First-principles data

When NaLiCa2SbP (space group Pm) is calculated with PET-MAD-S 1.6 (machine-learned potential), the mean atomic volume is 27.7 Å3/atom.
When CaCoSn (space group P4/nmm, No. 129) is calculated with HISS, the mean atomic volume is 24.2 Å3/atom.
When NiAlAs (space group F-43m, No. 216) is calculated with DFT (PBEsol), the mean atomic volume is 14.8 Å3/atom.
We ran r2SCAN meta-GGA on YNiAl2 (space group Cmcm, No. 63) and found that its mean atomic volume is 17.7 Å3/atom.
When CdGe2ZnO4 (space group Pm) is calculated with DFT (PBEsol), the mean atomic volume is 14.1 Å3/atom.
When CaMg3P2N6 (space group P1, No. 1) is calculated with PET-OMat-S (machine-learned potential), the mean atomic volume is 11.8 Å3/atom.
When θ-TaN (space group P-6m2, No. 187) is calculated with vdW-DF2, the mean atomic volume is 11.6 Å3/atom. In the lab, it shows a volume of 10.78 Å³/atom (diffraction).
We ran DFT (PBEsol) on HfWPt4 (space group Pmmm) and found that its mean atomic volume is 15.7 Å3/atom.
When HgSnSe (space group Cmme) is calculated with rVV10, the mean atomic volume is 28.6 Å3/atom.
We ran rev-vdW-DF2 on WMnNiAl (space group F-43m, No. 216) and found that its mean atomic volume is 12.7 Å3/atom.
We ran r²SCAN+D4 on B5N2P2As (space group Imm2, No. 44) and found that its mean atomic volume is 9.5 Å3/atom.
We ran r2SCAN meta-GGA on Mo4As7P (space group P3m1, No. 156) and found that its mean atomic volume is 18.7 Å3/atom.